First-principles data

[r2SCAN] Sc2InN3 [P-3m1]: CBM effective mass = 0.57 m₀
[PBE] fcc ruthenium: density of electronic states g(E) within roughly 0.2 eV on either side of the Fermi level = 1.112 states/eV per atom, ⟨vF⟩ = 6.658 10⁵ m/s, Hill-averaged shear modulus GH = 187.6 GPa, modulus of elasticity (Hill average) = 468.1 GPa, elastic stiffness coefficient c11 = 473.9 GPa, elastic stiffness coefficient c12 = 227.1 GPa; vs lab value: Ru (P63/mmc): shear modulus 172.6 GPa; Ru (hcp, P63/mmc): Young's modulus 414 GPa (293 K, static)
[PBEsol] MnFe₅ [P2/m]: cell parameter a = 2.401 Å, b = 3.943 Å, cell parameter along the c axis = 6.831 Å, density ρ = 8.582 g/cm³, average nearest-neighbor distance = 2.398 Å, conventional unit-cell parameter β = 90.03 °
[PBE] RuNiSi₄ [R3̄m], at 5 GPa: density of electronic states g(E) within roughly 0.2 eV on either side of the Fermi level = 0.344 states/eV per atom
[vdW-DF] Li₂H₂SbCl [Pm]: CBM effective mass = 0.10 m₀
[PBE+D3(BJ)] KO₄Cl [F4̄3m], at 4.5 GPa: theoretical VBM–CBM gap = 5.5 eV; vs lab value: KO4Cl (Pnma) at ambient pressure: band gap 6.0 eV (approximate value)
[PBE] vacancy-ordered double perovskite Cs2PbCl6 [Fm-3m], at 1.5 GPa: cell parameter a = 10.38 Å, density ρ = 4.071 g/cm³, average nearest-neighbor distance = 2.807 Å, minimum distance from Cl to its nearest neighbors = 2.560 Å, maximum distance from Cl to its first-shell neighbors = 2.560 Å, dilatation ΔV/V = -11.57 %; vs lab value: Cs2PbCl6 (K2PtCl6 type, Fm-3m) at ambient pressure: a = 10.42 Å
[rev-vdW-DF2] Cu2PbSnS5 [P3m1]: volume = 19 Å^3/atom
[PBEsol] ordered Ga₀.₈Al₀.₂Sb [I4̄]: average nearest-neighbor distance = 2.650 Å, cell parameter a = 9.686 Å, cell parameter along the c axis = 6.125 Å, average distance from the Sb site to its 4 nearest neighbors = 2.652 Å
[PBE] LiCdPO₄ [I4̄], -0.8% biaxial strain in the (110) plane: volume = 14 Å^3/atom; vs lab value: unstrained LiCdPO4 (Pna21): volume 11.54 Å³/atom (diffraction)
[HSE06@PBE] silver aluminate (AgAlO₂) [P6₃/mmc], +1.5% biaxial strain in the (0001) plane: theoretical VBM–CBM gap = 2.9 eV; vs lab value: unstrained AgAlO2 (β, cristobalite type): band gap 2.83 eV
[PBEsol] YAlBN₃ [P3m1]: volume = 11 Å^3/atom
[PET-OMAD-S (machine-learned potential)] Be2Hg3Zn3S8 [P3m1]: incompressibility = 69 GPa
[r2SCAN] Mg₆S₃Se₂Te [Cm] (remark: doubtful: it includes the strain energy of another functional's geometry): E_f = -1.5 eV/atom
[PBEsol] Cr2VAs2I2 [C2/m], +0.8% uniaxial strain along [001]: maximum distance from As to its first-shell neighbors = 2.496 Å, mean strain normal to the load axis = -0.160 %
[MACE-MPA-0 (machine-learned potential)] Co₇PtPd₆ [P4/mmm], at 8 GPa: volume = 13 Å^3/atom